First-principles data

β-InSe (P63/mmc), sheet, 2 layers by PBEsol+D3 -> VBM depth below vacuum 5.61 eV
MgOsO3 (R-3c) by AM05 -> DOS near EF (about ±0.4 eV) 0.539 states/eV per atom
rock-salt CaO by vdW-DF (remark: doubtful: it includes the strain energy of another functional's geometry) -> enthalpy of formation -3.23 eV per atom [experiment: formation enthalpy = -635 kJ/mol, or -3.29 eV/atom (298 K, Kubaschewski thermochemical tables)]
C16 CuAl2 by PBE -> enthalpy of formation -0.16 eV per atom [experiment: formation enthalpy = -40.2 kJ/mol (θ)]
Cd2SeTe (Pmn21), Bi substituting for Te, 25% Bi by r2SCAN -> unit-cell parameter a 4.340 angstrom, b lattice parameter 7.962 angstrom, c-axis length 7.428 angstrom, average distance from the dopant site to its 4 nearest neighbors 2.849 angstrom, lattice volume change on a per-atom basis 0.380 %
AlCr3O4Cl4 (Amm2) by rev-vdW-DF2 -> total magnetic moment per atom 0.75 μB per atom
GeSiN2O (P2_1), neutral missing nitrogen atom (next to 1 Ge and 2 Si), 30-atom cell, from the pure elements by PBE (remark: doubtful: it includes the strain energy of another functional's geometry) -> E_form 4.22 eV
scheelite NbLaO4, (001) face, 11.7 Å film by r2SCAN -> VBM depth below vacuum 7.20 eV
Ag3Ga (Pm-3m), Al substituting for Ga, 1 in 8 by PBEsol -> energy of substitution -0.24 eV
TiIrSi2 (P21/m), (010) surface, 6.0 Å film by PBE -> specific surface energy 1.49 J/m^2
In3Sb2As (P3m1) by PBE -> mean atomic volume 34.2 Å^3/atom
TiHfPbSrO6 (Pmmm) by r2SCAN+rVV10 (remark: doubtful: it includes the strain energy of another functional's geometry) -> enthalpy of formation -3.20 eV per atom